Computed values

compound & symmetry & case & theory & remark & result & measured \\
\hline
Si2CGe & Cm & +2.4% biaxial strain in the (010) plane & PBEsol & doubtful & lattice parameter a 18.98 Å; unit-cell edge length b 3.299 Å; d$_{min}$(C–first shell) 1.902 Å; strain perpendicular to the (010) plane -3.041 % & - \\
barium zinc tungstate & Fm-3m & - & HSE06@PBE & - & calculated energy band gap 4.9 eV & - \\
ordered Mg$_{1.5}$Zn$_{1.5}$Al$_{2}$N$_{4}$ & C2 & +1.5% uniaxial strain along [010] & r2SCAN & - & lattice parameter a 10.69 Å; unit-cell edge length b 6.882 Å; length of lattice vector c 5.472 Å; mass density 4.036 g/cm^3; ⟨d$_{NN}$⟩ 1.947 Å; d$_{min}$(Mg–first shell) 2.077 Å & - \\
B1 Ga1 N1 Sb1 & P-6m2 & - & PBE+D3(BJ) & - & stiffness matrix element C44 10.24 GPa & - \\
wurtzite boron monophosphide & - & at 2.5 GPa & r2SCAN & without LO-TO splitting & highest Γ-point phonon frequency 827 cm^-1 & BP (zinc blende, F-43m) at ambient pressure: highest zone-centre phonon 794 cm⁻¹ (300 K, Raman scattering) \\
BaTiO3 & Amm2 & +3% uniaxial strain along [010], other dimensions held & HSEsol & - & calculated minimum direct band gap 4.462 eV & unstrained BaTiO3 (tetragonal, P4mm): smallest direct gap 3.13 eV (single crystal, 298 K, from k^2 extrapolation, optical absorption edge) \\
ordered BaZr$_{0.5}$Ti$_{0.5}$O$_{3}$ & P4/mmm & +3.6% shear strain between [100] and [001] & PBEsol & - & ΔE vs. the undeformed cell 5.591 meV/atom; tangential stress 3.644 GPa & - \\
Al2 Ca1 Ga2 & Imm2 & - & PBEsol+D3(BJ) & - & density of states within about 0.2 eV of the Fermi energy 0.269 states/eV per atom & - \\